According to HSE06@PBE, calomel (HgCl) ((100)-plane biaxial strain: -2%) has a calculated band gap of 3.30 eV. In experiments on unstrained HgCl (I4/mmm), the band gap is 3.5 eV. According to WC, MnFe<sub>2</sub>Ni<sub>9</sub> in P4/mmm has a density of states within about 0.4 eV of the Fermi level of 0.837 states/eV per atom, a spin polarisation near the Fermi level of -32.27 % and a largest spin moment on one atom of 3.169 μB. According to MACE-MPA-0 (machine-learned potential), alpha-Si<sub>3</sub>N<sub>4</sub> in P31c ((0001)-plane biaxial strain: +1%) has a volume of 10.8 Å³/atom. In the lab, unstrained Si3N4 (P31c) shows a volume of 10.49 Å³/atom (diffraction). At the DFT (LDA) level, NiAs-type CrSb in P63/mmc shows a volume of 19.0 Å³/atom. Experimentally, it has a volume of 19.88 Å³/atom (diffraction).